With r2SCAN+rVV10, we obtain for C16TeS2 (space group No. 1) a volume per atom of 12.8 Å3/atom. Calculations on Sb3S4 (space group No. 164) with r2SCAN+rVV10 yield a volume per atom of 24.8 Å3/atom. With r2SCAN+U, we obtain for Ni2Al6O11 (space group No. 2) a mass per unit volume of 4.29 g/cc and a formation energy with respect to competing phases of 24 meV per atom. With a Pourbaix diagram (r2SCAN, with tabulated energies of ions and oxides), we obtain for Sr4Ca4Ti3Ge5O24 (space group P1) (pH: 7) an energy above the Pourbaix hull at pH = 7 and E = 1.23 V of 0.19 eV/atom, a mole fraction of constituent elements other than O and H leached or evolved as gas at 1.23 V, pH 7 of 81 % and a volume ratio of oxygen-containing solid products to the parent phase at pH 7 and 1.23 V of 0.2. With r2SCAN+rVV10, we obtain for Ca2Bi2(PO4)3Cl (space group P1) a mass per unit volume of 4.79 g/cc. With r2SCAN, we obtain for Ag4RuO5 (space group No. 2) a mass per unit volume of 7.25 g/cc, a formation energy with respect to competing phases of 0 meV per atom and a cohesive energy Ec of 3.67 eV/atom. Calculations on Mn3F10 (space group No. 65) with r2SCAN+U (remark: the magnetic order is undecided) yield a net spin moment of 0.85 μB per atom. With HSE06, we obtain for Ba7Gd6NiTe12 (space group R-3) a calculated energy gap of 0.45 eV. With r2SCAN+U, we obtain for Cu2NiO4 (space group No. 15) a rigidity modulus of 63 GPa and an E of 166 GPa. Calculations on SrAlC2 (space group No. 12) with r2SCAN yield a volume per atom of 15.6 Å3/atom. With r2SCAN, we obtain for Pt3Ge5 (space group No. 62) a mass per unit volume of 10.99 g/cc, a formation energy with respect to competing phases of 19 meV per atom, a cohesive energy Ec of 4.92 eV/atom and a DOS at the Fermi level of 0.38 per eV per atom. Calculations on anatase-type zirconium(IV) oxide with r2SCANh yield a volume per atom of 14.3 Å3/atom. Experiment gives ZrO2 (P21/c) a volume of 11.74 Å³/atom (diffraction). With r2SCAN, we obtain for Zr2NiAs2 (space group No. 194) a formation energy per atom of -1.14 eV/atom. With r2SCAN, we obtain for InWN3 (space group No. 1) a volume per atom of 19.7 Å3/atom. With r2SCAN, we obtain for magnesium dimolybdate (space group No. 2) a volume per atom of 12.8 Å3/atom. Measurements on MgMo2O7 (P21/c) find a volume of 15.68 Å³/atom (diffraction). With r2SCAN, we obtain for Cu2NiGeS4 (space group Fmm2) (remark: the magnetic order is undecided) a maximum local moment m_max of 1.25 μ_B and a volume magnetization μ0M of 0.00 T.